Computed values

HSE06 hybrid DFT run on Bi4Ni4Ti3 (No. 121) finished: theoretical least direct gap = 1.14 eV, theoretical band gap with spin-orbit coupling = 0.57 eV
r²SCAN+U run on B2BaCu2O6 (No. 121) finished: density = 4.22 g/cm³, energy above competing phases = 25 meV/atom
HSE06 hybrid DFT run on ordered Hg0.5Zn0.5I (No. 119) finished: theoretical least direct gap = 3.23 eV, theoretical band gap with spin-orbit coupling = 3.04 eV
r²SCAN+rVV10 run on BeMgTe2 (No. 33) finished: formation energy = -0.71 eV/atom
r²SCAN+U run on orthorhombic dysprosium orthochromite finished: formation energy = -3.26 eV/atom
r2SCAN meta-GGA run on B2CoOs4Sc2W (No. 127) finished: formation energy = -0.49 eV/atom
r²SCAN+DMFT at 600 K with a fixed double counting, paramagnetic run on Fe4GeTi3 (No. 123), double counting: fixed, bands: r2scan, kelvin: 600 finished: paramagnet's gap by DMFT = 0.0 eV, paramagnet's largest lasting local moment along one axis by DMFT = 0.06 μB, largest instantaneous local moment along one axis by DMFT = 1.59 μB
r2SCAN meta-GGA run on Co2TiGa (I4/mmm) finished: net magnetic moment = 0.00 μB/atom; vs experimental value: Co2TiGa (Fm-3m): net moment 0.188 μB/atom
r2SCAN meta-GGA run on RhV4 (No. 12), (110) surface plane finished: surface energy = 2.93 J/m2
r²SCAN+U run on LTT NiO4Pr2 finished: formation energy = -2.94 eV/atom
r²SCAN+DMFT at 600 K with a fixed double counting, paramagnetic run on Li5NbP3 (No. 44), double counting: fixed, bands: r2scan, kelvin: 600 finished: paramagnet's gap by DMFT = 0.0 eV, mass enhancement by DMFT = 1.40, electronic heat capacity coefficient γ by DMFT, per formula unit = 13.3 mJ/(mol K²), paramagnet's largest lasting local moment along one axis by DMFT = 0.44 μB, largest instantaneous local moment along one axis by DMFT = 1.74 μB
HSE06 hybrid DFT run on Hg2PdSn (No. 64) finished: theoretical band gap = 0.00 eV
r2SCAN meta-GGA run on GaHfO5Sc (No. 9) finished: formation energy = -3.20 eV/atom
r²SCAN+rVV10 run on SnO (Pmn21) finished: volume = 19.0 Å³/atom; vs experimental value: SnO (P4/nmm): volume 17.46 Å³/atom (diffraction)
r²SCAN+DMFT at 600 K with J = 0.35 eV and a fixed double counting, paramagnetic run on TaCr2C2P (P63/mmc), j: 0.35, double counting: fixed, bands: r2scan, kelvin: 600 finished: paramagnet's gap by DMFT = 0.0 eV, mass enhancement by DMFT = 1.38, electronic heat capacity coefficient γ by DMFT, per formula unit = 14.5 mJ/(mol K²), paramagnet's largest lasting local moment along one axis by DMFT = 0.36 μB, largest instantaneous local moment along one axis by DMFT = 1.80 μB
r2SCAN meta-GGA run on Fe3NS2 (No. 5) finished: density = 4.39 g/cm³, cohesive energy = 4.47 eV/atom, states at Fermi level = 0.245 per eV per atom
r²SCAN+rVV10 run on AsBa2 (No. 139) finished: shear modulus = 18 GPa, Young's modulus = 45 GPa
PET-MAD, harmonic, on a structure that the potential relaxed and DFT didn't run on As2SeZn4 (No. 137) finished: lowest optical phonon at Γ (negative if imaginary) by a learned potential = -37 cm⁻¹, highest phonon at Γ without the LO shift by a learned potential = 252 cm⁻¹, lowest phonon among the waves that double the cell (negative if imaginary) by a learned potential = -37 cm⁻¹, most imaginary phonon (negative, or 0 if there is none) by a learned potential = -37 cm⁻¹, top of the phonon spectrum by a learned potential = 256 cm⁻¹
r²SCAN0 run on rock-salt beryllium monoxide finished: formation energy = -2.53 eV/atom; vs experimental value: BeO (bromellite, P63mc): formation enthalpy -609.4 kJ/mol (298.15 K)
r2SCAN meta-GGA run on LaMn2P4 (No. 139) finished: net magnetic moment = 0.50 μB/atom
HSE06 hybrid DFT run on H3NaSSe (No. 12) finished: theoretical least direct gap = 4.07 eV
r²SCAN+U run on GeNiO5Ru (No. 2) finished: theoretical band gap = 0.18 eV
r²SCAN+U run on BaMnO3 (Pm-3m) finished: formation energy = -2.39 eV/atom
r2SCAN meta-GGA run on AlMn3NbZr (No. 186) finished: shear modulus = 86 GPa, Young's modulus = 199 GPa